Computed values

Calculations on SrSi2 (space group P4332) with PBE+D3(BJ) (remark: doubtful: it includes the strain energy of another functional's geometry) yield an enthalpy of formation of -0.48 eV/atom. Experiment gives SrSi2 (I41/amd) a formation enthalpy of -120.9 kJ/mol (298 K, Knudsen effusion mass spectrometry and weight loss).